Formula	Space group	Method	Mean atomic volume [Å^3/atom]	experiment
In3GaAl2As2P4	Cm	GGA-PBEsol	23.6	-
LaYBiTe	R3m	r²SCAN	33.0	-
Sr$_{3}$Pd$_{3}$GaSn$_{2}$	Amm2	GGA-PBEsol	23.0	-
Pb4CdS5	Immm	MACE-MPA-0 (machine-learned potential)	25.9	-
Rb$_{2}$MgCdF$_{6}$	Fm$\bar{3}$m	r²SCAN	15.1	-
Pt$_{2}$AuCu$_{5}$	I4/mmm	GGA-PBEsol	13.1	-
MgPbGeSnSe$_{4}$	Imma	PET-OMat-S (machine-learned potential)	25.8	-
KAu$_{3}$Sn$_{3}$	Pmmn	PET-OMat-S (machine-learned potential)	25.3	volume = 23.64 Å³/atom (293 K, diffraction)
Sc$_{3}$PdGaSn	I4/mmm	r2SCAN+D3(BJ)	19.5	-
Ca$_{3}$Ga$_{2}$Ge$_{4}$	C2/m	r²SCAN	22.2	-
3R-silver indium oxide	-	HSE	14.9	volume = 14.63 Å³/atom (diffraction)
BaScAuS$_{3}$	P2$_{1}$/m	r²SCAN	23.2	-
cubic tantalum(IV) carbide	-	PET-OMAD-S (machine-learned potential)	10.9	volume = 11.04 Å³/atom (diffraction)
UAsTe	P4/nmm	GGA-PBEsol	23.9	volume = 25.36 Å³/atom (diffraction)
Nb$_{5}$Ir$_{4}$Rh	P4/mmm	GGA-PBEsol	15.5	-
TiVSn	I4/mmm	r²SCAN	17.7	-
Ca$_{3}$Ag$_{3}$As$_{2}$Sb	P$\bar{6}$2m	r2SCAN+rVV10	22.1	-
AgAl$_{4}$InSe$_{8}$	P$\bar{4}$2m	GGA-PBEsol	24.8	-
IrRhSn	Pnma	r²SCAN	15.9	-
BaSrPdAg$_{3}$Ga$_{4}$	I2$_{1}$2$_{1}$2$_{1}$	r²SCAN	22.2	-
PdAu12In6	R-3	PET-OMAD-S (machine-learned potential)	18.7	-
Fr$_{2}$Na$_{3}$Br$_{5}$	C2/m	HSE	36.9	-
TaW$_{2}$Mo	Fm$\bar{3}$m	PET-OMAD-S (machine-learned potential)	16.0	-
Sc$_{4}$CuAg$_{3}$O$_{8}$	Imm2	GGA-PBEsol	13.3	-